First-principles data

When BaSrTiSnO6 (No. 47) is calculated with PBE, the electron effective mass is 0.39 mₑ.

When ordered Sn0.4Ge0.6 (No. 8) is calculated with PBE+D3(BJ) (remark: doubtful: it includes the strain energy of another functional's geometry), the E_f is 0.03 eV per atom.

When Si-site Mo (site 2 of 5) in SiC (No. 156) (1 in 20) is calculated with PBE (remark: doubtful: it includes the strain energy of another functional's geometry), the energy of substitution is 4.04 eV.

We ran PBEsol on Al3GaSb4 (P-43m) and found that its E_f is -0.11 eV per atom.

We ran PW91 on neutral Li on the Na site (site 2 of 2) in Na2LiGaAs2 (No. 64) (24-atom cell, from the pure elements) (remark: doubtful: it includes the strain energy of another functional's geometry) and found that its E_f is 0.06 eV.

We ran r2SCAN on a (11-20) slab of Si2CGe (No. 156) (3.4 Å film) and found that its surface energy γ is 0.40 J m-2.

When a (11-20) slab of ordered Mg0.5Zn0.5Se (No. 160) (10.2 Å film) is calculated with PBEsol+D3(BJ), the valence band maximum below the vacuum level is 5.89 eV.

When a (010) slab of La3Pb7 (No. 65) (13.0 Å film) is calculated with PBE+rVV10L (remark: doubtful: it includes the strain energy of another functional's geometry), the surface energy γ is 0.79 J m-2.

When a freestanding sheet of skippenite (Bi2Se2Te) (No. 166) (3 layers) is calculated with HSE06@PBE, the valence band maximum below the vacuum level is 5.86 eV.

We ran PBE+D3 on a freestanding sheet of Sb2S3 (No. 166) (3 layers) and found that its cleaving energy is 0.33 J m-2.

When a neutral vacant O site (site 3 of 5) in K2TaNbO6 (No. 6) (30-atom cell, from the pure elements) is calculated with SevenNet-l3i5 (machine-learned potential), the E_f is 4.88 eV.

When a freestanding sheet of ZnSiCl6 is calculated with r2SCAN, the hole conductivity effective mass (directional harmonic mean) is 1.912 mₑ.

We ran PET-OMat-S+D3(BJ) (machine-learned potential) on a neutral vacant Zn site in ZnS (No. 119) (under -1.5% of biaxial strain in the (001) plane, 32-atom cell, Zn-rich) and found that its E_f is 4.20 eV.

When Al-site Si (site 3 of 3) in ordered Sc0.5Al0.5N (No. 8) (1 in 9) is calculated with PBEsol, the calculated widest band gap in the vicinity of the Fermi level is 0.765 eV and the calculated ε(lowest unoccupied) − ε(highest occupied) is 0.000 eV.

When In4Al2PSb5 (No. 156) is calculated with PBEsol, the a is 4.429 Å and the cell length c is 22.00 Å.

When cubic BAs (No. 216) is calculated with PBE, the cell volume per atom is 14.0 A^3/atom. Experimentally, it has a volume of 13.63 Å³/atom (diffraction).